Calculated properties

Crystal & Space group & Case & lab value & Functional & Remark & Result \\
\hline
Ru$_2$Si$_2$U & I4/mmm & - & volume 16.32 Å³/atom (diffraction) & optB86b-vdW & - & V/N 16.3 Å^3/atom \\
Cr3Si-type GeV$_3$ & - & - & formation enthalpy -141.2 kJ/mol (cubic, 298 K) & optB86b-vdW & - & E$_f$ -0.35 eV/atom \\
GaTi$_2$ & P6$_3$/mmc & - & - & RPBE & - & magnetization M 0.00 μB per atom \\
CrB-type yttrium monosilicide & - & - & formation enthalpy -135 kJ/mol, or -0.698 eV/atom (298 K) & HSEsol & - & E$_f$ -0.96 eV/atom \\
Ti2CS & P63/mmc & - & - & revTPSS & - & E$_f$ -1.38 eV/atom \\
cubic silicon pyrophosphate & Pa-3 & - & highest zone-centre phonon 1234 cm⁻¹ (cubic, polycrystal, Ag mode, Raman spectroscopy) & HSEsol & without LO-TO splitting & highest Γ-point phonon frequency 1392 1/cm \\
Cs2Hg3S4 & Ibam & - & a = 6.278, b = 11.601, c = 14.431 Å (293 K, diffraction, on the paper's own axes) & DFT (r2SCAN) & - & unit-cell edge length a 6.327 Å; length of lattice vector b 11.796 Å; c lattice constant 14.535 Å \\
B1 dysprosium arsenide & - & - & - & RPBE & 4f levels left out & calculated E$_g$ 0.00 eV \\
defect chalcopyrite zinc indium telluride & - & based on the r²SCAN-rVV10 crystal structure & band gap 1.4 eV (roughly, a direct gap, at an unstated temperature, by optical absorption) & QSGW & - & calculated E$_g$ 2.17 eV \\
C15 GdFe2 & Fd-3m & - & a = 7.39 Å (MgCu2 type (C15), X-ray diffraction) & HSE06+D3 & - & unit-cell edge length a 7.365 Å \\
BiTaO4 & Pnna & - & - & hybrid DFT (HSE06) & - & E$_f$ -2.26 eV/atom \\
BiSbSe$_2$Te & R3m & - & BiSbSe2Te (tetradymite solid solution, R-3m): band gap 0.3 eV (77 K, scanning tunneling spectroscopy) & r²SCANh & - & calculated E$_g$ 1.04 eV \\
Ba$_3$Ho$_2$P$_4$S$_{16}$ & Pbcn & - & a = 19.088, b = 10.248, c = 12.565 Å (293 K, diffraction, on the paper's own axes) & DFT-PBEsol & - & unit-cell edge length a 18.894 Å; length of lattice vector b 10.179 Å; c lattice constant 12.488 Å \\
bismuth thiophosphate & Ibca & - & - & B3LYP & - & E$_f$ -0.30 eV/atom \\
A15 AuZr$_3$ & - & - & - & r²SCAN+D3 & - & E$_f$ -0.38 eV/atom \\
3C-gallium phosphide & - & - & formation enthalpy -103 kJ/mol (from red phosphorus, at 298 K, by solution calorimetry in liquid tin) & DFT (r2SCAN) & - & E$_f$ -0.53 eV/atom \\
barium chromate(V) & R-3m & - & - & B3LYP & - & E$_f$ -2.67 eV/atom \\
Cs$_2$Ge$_3$MgSe$_8$ & P2$_1$2$_1$2$_1$ & - & volume 30.95 Å³/atom (293 K, diffraction) & revTPSS & - & V/N 33.6 Å^3/atom \\
CoF2 & P42/mnm & - & - & B3LYP & - & calculated E$_g$ 4.76 eV \\
lithium hydride & Fm-3m & - & formation enthalpy -90.54 kJ/mol (powder, 298.15 K, National Bureau of Standards evaluation of thermochemical measurements) & PBE0 & - & E$_f$ -0.46 eV/atom \\
nickel orthosilicate spinel & - & - & C44 106 GPa (spinel, single crystal, 298 K) & r²SCAN0 & - & c$_{33}$ 400 GPa; c$_{44}$ 119 GPa; c$_{66}$ 119 GPa \\
sellaite (magnesium fluoride) & - & - & a = 4.62, c = 3.05 Å (rutile) & r²SCAN+D3 & - & unit-cell edge length a 4.606 Å; c lattice constant 3.038 Å \\
B1 lithium bromide & - & using the r²SCAN-relaxed structure & band gap 7.6 eV (rock salt, mostly low-temperature values) & evGW0 & - & calculated E$_g$ 8.03 eV \\
kesterite-type copper zinc germanium selenide & - & using the r²SCAN-relaxed structure & band gap 1.38 eV (powder, diffuse reflectance) & GLLB-SC & - & calculated lowest direct bandgap 0.64 eV \\